(001)-oriented ordered NiGe₀.₅Si₀.₅ surface in P2₁/m, d_slab = 5.8 Å by DFT (r2SCAN) (remark: doubtful: it includes the strain energy of another functional's geometry) → surface energy γ 1.47 J m-2
Bi3SbTe6 in R3m, Ge substituting for Bi (site 2 of 3), 1 in 12 by r2SCAN+rVV10 → substitutional energy 0.83 eV
1T-PtSe₂ by PBE+D3(BJ) → volume 19.7 Å3/atom; vs expt.: volume = 20.18 Å³/atom (diffraction)
ordered CaBe₂As₁.₅P₀.₅ in P1 by DFT (r2SCAN) → cell parameter a 3.842 Å, b lattice parameter 6.651 Å, c-axis lattice parameter 7.758 Å
(100)-oriented Sr₂TiSnO₆ surface in P4/mbm, d_slab = 11.3 Å by optB88-vdW (remark: doubtful: it includes the strain energy of another functional's geometry) → surface energy γ 1.33 J m-2
KHg₂ in Imma, Sr_K, 1 of 8 replaced by DFT (r2SCAN) → average DOS within approximately ±0.4 eV of the Fermi level 0.485 states/eV per atom
ordered AsSbSe₀.₅Te₂S₀.₅, two-dimensional crystal by DFT (PBEsol) (remark: doubtful) → ionisation energy 5.40 eV
ordered In₀.₅Ga₀.₅S₀.₅Se₀.₅ in R3m, two-dimensional crystal, 3 ML by DFT (LDA) → cleavage energy 0.10 J m-2
rutile TiO₂ in P4₂/mnm by hybrid DFT (HSE06) → calculated largest spacing between adjacent energy levels near the Fermi level 3.381 eV, calculated E_gap (HOMO-LUMO) 3.381 eV; vs expt.: band gap = 3.05 eV (rutile, crystalline)
ordered Cd₀.₅Zn₀.₅Te in R3m, neutral Vac_Cd, simulation box of 28 atoms by DFT (r2SCAN) → average outward displacement of the defect's nearest neighbors -0.276 Å, maximum host-atom displacement 0.325 Å
PdPtTeSeS₂, two-dimensional crystal by DFT (r2SCAN) (remark: doubtful) → ionisation energy 5.14 eV
(100)-oriented ordered Ga₀.₄Al₀.₆P₀.₄As₀.₆ surface in Imm2, d_slab = 4.0 Å by DFT (PBEsol) → average distance from each atom to its closest neighbor 2.349 Å, extent of the slab's atomic coordinates along the surface normal 3.644 Å, shortest interatomic contact 2.281 Å
ordered Ga₀.₆Al₀.₄As₀.₆P₀.₄ in Cm by HSE06@PBE → calculated energy gap 2.05 eV
ordered Mg₀.₅Zn₀.₅O in P3m1, +3% biaxial strain in the (0001) plane by DFT (PBEsol) → cell parameter a 3.365 Å, c-axis lattice parameter 4.902 Å
SrSnP, film with its surfaces parallel to the (100) planes, ~9 Å thick, indexed on the ordered crystal's axes, outermost Sn replaced by Cd by PBE+SOC → average DOS within approximately ±0.2 eV of the Fermi level 0.420 states/eV per atom
Ta₃TiC₄ in Pm-3m, P_C (next to 6 Ta), 1 of 16 replaced by DFT (PBEsol) → average DOS within approximately ±0.4 eV of the Fermi level 0.308 states/eV per atom
PtPdS₄ in P2/m, two-dimensional crystal, 2 ML by PBE+D3(BJ) → average distance from each atom to its closest neighbor 2.387 Å, out-of-plane distance between the outermost atoms 7.186 Å, average spacing between adjacent layers 4.698 Å
PtS₂ in Pnnm by revPBE → enthalpy of formation -0.08 eV per atom; vs expt.: PtS2 (P-3m1): formation enthalpy = -26.64 kcal/mol (298 K)
RhCo in P-6m2 by DFT (PBEsol) → average DOS within approximately ±0.2 eV of the Fermi level 1.241 states/eV per atom, ⟨vF⟩ 3.369 10⁵ m/s, spin polarisation near the Fermi level -3.32 %, maximum spin magnetic moment on a single atom 1.829 μB
(001)-oriented Ge surface in P4₃2₁2, H-terminated 7.2 Å slab by GLLB-SC → calculated direct band gap 2.240 eV
(100)-oriented Pb₃CdTe₄ surface in C2/m, d_slab = 21.9 Å by DFT (r2SCAN) (remark: doubtful: it includes the strain energy of another functional's geometry) → surface energy γ 0.38 J m-2
Sc₃InO₆ in R3, neutral Vac_In, simulation box of 40 atoms by WC → M_tot per cell 3 μB, maximum spin magnetic moment on a single atom 0.564 μB
AgAl in R-3m by DFT (LDA) → average DOS within approximately ±0.2 eV of the Fermi level 0.338 states/eV per atom, ⟨vF⟩ 10.28 10⁵ m/s
In₆P₃As₂Sb in P-4m2, neutral Inᵢ, 24-atom supercell, elemental reference states by DFT (PBEsol) (remark: doubtful) → E_form 1.83 eV
(001)-oriented ordered Hf₀.₅Ti₀.₅O₂ surface in P2/c, d_slab = 5.1 Å by DFT (PBE) → calculated energy gap 2.95 eV; vs expt.: Hf0.5Ti0.5O2 (orthorhombic, Pbcn): optical gap = 3.42 eV (film, annealed, indirect allowed transition, XPS Hf:Ti 0.38:0.62, optical absorption)
NaOH, sheet by DFT (PBE) → ionisation energy 5.02 eV
(100)-oriented HfSnS₄ surface in P2₁, d_slab = 18.6 Å by DFT (r2SCAN) → calculated energy gap 0.83 eV
(100)-oriented ordered Ge₀.₅Si₀.₅O₂ surface in P-42₁m, d_slab = 8.6 Å by revPBE+D3(BJ) → ionisation energy 8.26 eV
(010)-oriented ordered Sn₀.₅Ge₀.₅N surface in Ima2, d_slab = 11.5 Å by DFT (PBEsol) → ionisation energy 4.51 eV
HfZrTiGeO₈ in Pmmm by HSE03 → calculated energy gap 2.80 eV
ordered Cs₂Na₀.₅Li₁.₅SiO₄ in P1 by MACE-MPA-0 (machine-learned potential) → incompressibility 34 GPa
SnPb3TeSe3 in Cm, Sb substituting for Te, 1 in 4 by DFT (r2SCAN) (remark: doubtful: it includes the strain energy of another functional's geometry) → substitutional energy 0.88 eV